* Rb2MgCdF6 (space group Fm-3m), +1% biaxial strain in the (001) plane: r2SCANh computed bandgap 6.86 eV
* orthorhombic AuIn (space group Pnma, no. 62), +3.6% uniaxial deformation along [100], cell otherwise fixed: rev-vdW-DF2 computed bandgap 0.00 eV [measured: unstrained AuIn (phase not stated): band gap 0 eV (a metal, no gap)]
* trigonal ordered Ti1.5Zr0.5BiP (space group P3m1, no. 156), constrained to the Hf3ZrBi2P2 lattice: PBEsol computed bandgap 0.00 eV
* tetragonal Ti4NiAg (space group P4/mmm, no. 123): r2SCAN+rVV10 computed bandgap 0.00 eV
* trigonal GeSi5 (space group P-3m1, no. 164): GLLB-SC computed bandgap 0.69 eV
* orthorhombic PdAg2Te (space group Cmcm, no. 63): optPBE-vdW computed bandgap 0.00 eV
* monoclinic AgMnInTe3 (space group Cm, no. 8), collinear up-up-down state: HSE06 computed bandgap 1.31 eV
* tetragonal Rh2ZnAuBi8 (space group I4/mmm, no. 139): HSE06 computed bandgap 0.00 eV
* monoclinic Cs2BaPb2Te4 (space group C2/m, no. 12), sheared by +1.2% between the [001] and [010] axes: LDA computed bandgap 0.76 eV
* tetragonal Hf4ZrRh (space group P4/mmm, no. 123), uniaxial strain ε = -1% along [001]: LDA computed bandgap 0.00 eV
* tetragonal MgAg2ZrSe4 (space group I-4, no. 82), constrained to the MgAg2TiSe4 lattice: HSE12s computed bandgap 2.63 eV
* Cu3In2 (space group P-3m1): HSE06 computed bandgap 0.00 eV
* C2I6Se (space group P21/m), at 3 GPa: evGW0@r2SCAN (remark: doubtful) computed bandgap 0.24 eV
* AuPF6 (space group F-43m): PBEsol computed bandgap 1.11 eV
* BeAs2 (space group C2/c), +1.6% biaxial strain in the (001) plane: TPSSh computed bandgap 0.93 eV
* orthorhombic Be2ZnSSe2 (space group Cmc2_1, no. 36): evGW0@r2SCAN computed bandgap 4.65 eV
* cubic ZrCo5 (space group F-43m, no. 216), uniaxial strain ε = -1.2% along [111]: PBEsol computed bandgap 0.00 eV
* monoclinic In2O3 (space group C2/m, no. 12): B3PW91 computed bandgap 2.27 eV [measured: In2O3 (Ia-3): band gap 2.8 eV (indirect)]
* trigonal TiNb3S8 (space group P-3m1, no. 164), (0001) plane strained biaxially by -3%, remaining dimensions unchanged: SOGGA11 computed bandgap 0.00 eV
* monoclinic C2H2Cl4 (space group P2_1/c, no. 14): MN12-SX computed bandgap 6.73 eV
* rhombohedral Sc3Ga2Al2N7 (space group R3m, no. 160), constrained to the Sc3In2Al2N7 lattice: HSE06 computed bandgap 1.88 eV
* TlBiTe (space group Pnma): HSE06 computed bandgap 0.00 eV
* ScRh4In3 (space group R-3m): vdW-DF3-opt1 computed bandgap 0.00 eV
* tetragonal PtS (space group P4_2/mmc, no. 131), (001)-plane biaxial strain: +1.5%: HSE06@PBE computed bandgap 1.60 eV [measured: unstrained PtS (P42/mmc): optical gap 1.4 eV (at an unstated temperature, by diffuse reflectance)]